First-principles data

compound	symmetry	system	functional	atomic volume [Å³/atom]	lab value
AlGa2	Fm-3m	-	WC	20	-
zinc-blende BN	-	(110)-plane biaxial strain: +1%	DFT-PBEsol	6	unstrained BN (F-43m): volume 5.91 Å³/atom (diffraction)
cubic K2SiF6	-	-	SevenNet-0 (machine-learned potential)	16	volume 14.99 Å³/atom (diffraction)
HfTaC2	P-3m1	-	DFT-PBEsol	12	-
B3 BeTe	-	external pressure of 1.5 GPa	PET-OMAD-S+D3(BJ) (machine-learned potential)	21	-
AgMo3	Pm-3m	-	DFT-PBEsol	15	-
rock-salt TiC	-	external pressure of 6 GPa	MS2	10	TiC (Fm-3m) at ambient pressure: volume 10.13 Å³/atom (diffraction)
inverse perovskite LiBaF3	-	external pressure of 4 GPa	rev-vdW-DF2	12	-
AlCu	P63/mmc	-	vdW-DF-cx	14	AlCu (C2/m): volume 14.03 Å³/atom (diffraction)
Ir2Sb	Fm-3m	-	MACE-MPA-0 (machine-learned potential)	18	-
B2 CoAl	Pm-3m	+0.75% uniaxial deformation along [110]	EAM (force field)	11	-
α-quartz SiO2	P3121	(0001)-plane biaxial strain: -2.4%	non-SCC DFTB (tight binding)	12	unstrained SiO2 (P3221): volume 13.03 Å³/atom (diffraction)
CaMg2Bi2	P-3m1	at 2 GPa	DFT (LDA)	27	CaMg2Bi2 (P-3m1) at ambient pressure: volume 29.76 Å³/atom (diffraction)
hexagonal diamond Si	-	-	SCC-DFTB (tight binding)	20	Si (Fd-3m): volume 20.02 Å³/atom (300 K, diffraction)
α-GeTe	R3m	external pressure of 2 GPa	AM05	25	GeTe (Fm-3m) at ambient pressure: volume 27.27 Å³/atom (diffraction)
rock-salt NbC	-	-	DFT-r2SCAN	11	volume 11.16 Å³/atom (diffraction)